DFT results

- rock-salt barium selenide, P = 1.5 GPa: PBEsol average volume per atom 34.2 Å³ per atom; vs experiment: BaSe (Fm-3m) at ambient pressure: volume = 35.94 Å³/atom (diffraction)
- Ti7NiSi8 [Cm]: SCAN (remark: doubtful: it includes the strain energy of another functional's geometry) formation energy per atom -0.63 eV per atom
- hexagonal Mn₂SrBaO₆ [P6̄m2, No. 187], uniaxially strained by +2.4% along [11̄00], zero transverse strain: r2SCAN (remark: not the ground state) electron effective mass m* 0.97 m_e
- KYIn2P2 [Pmm2], at 3 GPa: PET-OMat-S (machine-learned potential) average volume per atom 25.4 Å³ per atom
- hexagonal Co₃Zr₃Ge₂Si [P6̄, No. 174]: PBE (remark: doubtful) magnetic moment 0.08 Bohr magnetons per atom
- ordered MoSe₁.₅S₀.₅, two-dimensional (2D) nanosheet: PBE (remark: without LO-TO splitting) highest Γ-point phonon frequency 400 cm-1
- cubic SnZrSr₂O₆ [Fm3̄m, No. 225]: PBE density 5.627 g/cm3, average distance from each atom to its closest neighbor 2.237 angstrom, lattice constant a 8.281 angstrom, average distance from the Zr site to its 6 nearest neighbors 2.078 angstrom
- NaI [Fm-3m]: PBE mh* (harmonic average over directions) 0.840 m_e
- cotunnite-type magnesium hydride: PET-OMAD-S (machine-learned potential) average volume per atom 8.1 Å³ per atom; vs experiment: MgH2 (P42/mnm): volume = 10.27 Å³/atom (diffraction)
- orthorhombic GaInSeTe [Fmmm, No. 69], biaxially strained by +1.5% in the (001) plane: PET-MAD-S 1.6 (machine-learned potential) average volume per atom 29.3 Å³ per atom
- tetragonal HgClI [P4̄m2, No. 115], +1.5% [100]/[001] shear strain: HSE06@PBE computed energy gap 1.65 eV
- hexagonal Mo₂Zr₂C₃Si [P6₃mc, No. 186], +0.75% strain applied along the [11̄00] axis: r2SCAN D(E) averaged from about 0.4 eV below to about 0.4 eV above EF 0.360 states/eV per atom, strain energy 0.692 meV per atom, axial stress under uniaxial loading (tensile positive) 2.225 GPa